DFT results

Within HSE06, monoclinic Zn4TaPN6 in Cm (keeping the Zn4AsPN6 lattice) is found to have an average nearest-neighbor distance of 1.807 angstrom and a mean Ta-site bond distance (CN = 4) of 1.922 angstrom.

cubic HfCr2 in Fd-3m was studied in SG4 (remark: without LO-TO splitting), where its highest phonon wavenumber at q = 0 (without LO–TO splitting) equals 363 cm^-1.

Within LDA, monoclinic Rb2Pb2S3 in C2/m is found to have a K0 of 17 GPa.

Within HSE06, cubic PdSn2 in Fm-3m is found to have a volume per atom of 22.7 A^3/atom. As measured, PdSn2 (I41/acd) has a volume of 21.37 Å³/atom (diffraction).

Within HSE06, monoclinic AlB2AsPSb in Cm is found to have a ⟨dNN⟩ for P of 2.040 angstrom and a ⟨dNN⟩ for As of 2.147 angstrom.

monoclinic Ba2Ca2SiGeSe8 in Pm was studied in r2SCAN, where its electron effective mass m* equals 0.76 m_e.

orthorhombic CsCuCdSe2 in Cmme was studied in PBE0, where its computed min. direct gap equals 3.804 eV.

Mn2FeIn in P4/mmm was studied in BEEF-vdW (remark: doubtful: it relaxed to a cell whose proportions differ from the given one's by over 8%), where its electronic DOS in a window of about ±0.2 eV centered on the Fermi energy equals 0.893 states/eV per atom, its mean Fermi velocity ⟨vF⟩ equals 2.099 10⁵ m/s, its near-EF spin polarization equals -73.23 % and its largest on-site spin moment equals 3.294 μB.

tetragonal Hg2SnGeP4 in I-4 was studied in HSE06, where its formation energy equals -0.02 eV/atom.

Within PBEsol, tetragonal SrCu2S2 in I4/mmm is found to have a θD from the mean sound velocity of 309.5 K.

Within r2SCAN, tetragonal AuAlTe2 in I-42d is found to have a minimum optical phonon frequency ω_min at the Γ point (imaginary modes negative) of 19.20 cm^-1.

CaRh2O6 in P-31m was studied in LDA (remark: doubtful), where its minimum optical phonon frequency ω_min at the Γ point (imaginary modes negative) equals 139.9 cm^-1.

Within PET-OMat-S (machine-learned potential), cubic LuAg2Al in Fm-3m is found to have a volume per atom of 19.1 A^3/atom.

trigonal TaTiN2 in P31m was studied in PBEsol, where its formation energy equals -1.47 eV/atom.

Within PET-OMat-S+D3(BJ) (machine-learned potential), tetragonal NaCl2 in I4/mmm is found to have a volume per atom of 26.3 A^3/atom.

orthorhombic Ir2RhAl3 in Cmmm (under biaxial strain of +2% in the (001) plane) was studied in HSE06 (remark: without LO-TO splitting), where its highest phonon wavenumber at q = 0 (without LO–TO splitting) equals 354 cm^-1.

Within SOGGA, hexagonal La2NiCuGe2 in P-6m2 is found to have a formation energy of -0.70 eV/atom.

rhombohedral Sn2Ge5Pb in R3m was studied in GFN1-xTB (tight binding) (remark: without LO-TO splitting), where its highest phonon wavenumber at q = 0 (without LO–TO splitting) equals 228 cm^-1.

Within r2SCAN+D3(BJ)-ATM, tetragonal CuInSn in P4/nmm is found to have an electronic DOS in a window of about ±0.2 eV centered on the Fermi energy of 0.380 states/eV per atom.

Within PBEsol, Y2Ag4GaSi3 in Amm2 is found to have a volume per atom of 18.1 A^3/atom.

hexagonal NbV2B6 in P6/mmm was studied in r2SCAN, where its phonon-limited basal-plane resistivity at 300 K equals 13.99 μΩ·cm, its phonon-limited electrical resistivity ρc at 300 K equals 9.401 μΩ·cm, its dimensionless electron–phonon coupling λel-ph equals 0.447 and its mean free path of electrons at 300 K equals 6.723 nm.

Within LDA, orthorhombic ordered Mg0.25Zn0.75O in Amm2 is found to have a computed band gap of 1.32 eV. Experimentally, Mg0.25Zn0.75O (alloy, P63mc) has a band gap of 3.83 eV (film, optical absorption).

orthorhombic Rb2SiP2 in Ibam (keeping the K2SiP2 lattice) was studied in r2SCAN, where its minimum optical phonon frequency ω_min at the Γ point (imaginary modes negative) equals 62.70 cm^-1, its orientationally averaged electronic relative permittivity εr,∞ equals 5.138 and its long-wavelength refractive index n∞ averaged over polarisation directions equals 2.267.

monoclinic Pb3SnS4 in C2/m ((001) in-plane biaxial strain of +1.5%, no out-of-plane cell relaxation) was studied in HSE06, where its computed min. direct gap equals 0.716 eV.